- trigonal ScBN$_2$ in P3m1: DFT-PBE volume per atom 10.3 Å³/atom
- C11b Cr$_2$Al in I4/mmm: PET-OMat-S (machine-learned potential) volume per atom 12.9 Å³/atom
- rhombohedral ScAlO$_3$ (scandium aluminate) in R32: DFT-PBE volume per atom 10.3 Å³/atom [measured: ScAlO3 (Pnma): volume 9.30 Å³/atom (diffraction)]
- orthorhombic MnFeCo$_2$ in Imm2: DFT-PBEsol volume per atom 11.2 Å³/atom
- monoclinic ordered Zr$_{0.5}$Ti$_{0.5}$O$_2$ in C2/m: DFT-PBEsol volume per atom 12.9 Å³/atom
- CuPt-ordered Ga$_{0.5}$Al$_{0.5}$As: DFT-PBE volume per atom 23.8 Å³/atom
- monoclinic AlP (aluminum phosphide) in C2/m: GFN1-xTB (tight binding) volume per atom 22.8 Å³/atom
- Sc2InAl3Mg3O12 in Cm: DFT-r2SCAN volume per atom 10.9 Å³/atom
- In2SeS in R3m: SevenNet-l3i5+D3(BJ) (machine-learned potential) volume per atom 28.3 Å³/atom
- theta-alumina in C2/m: MACE-MPA-0 (machine-learned potential) volume per atom 9.7 Å³/atom [measured: volume 9.37 Å³/atom (diffraction)]
- NbSiC2 in P63mc: PET-OMAD-S (machine-learned potential) volume per atom 12.2 Å³/atom
- PbScAlSnO₆ in R3: SevenNet-0 (machine-learned potential) volume per atom 12.4 Å³/atom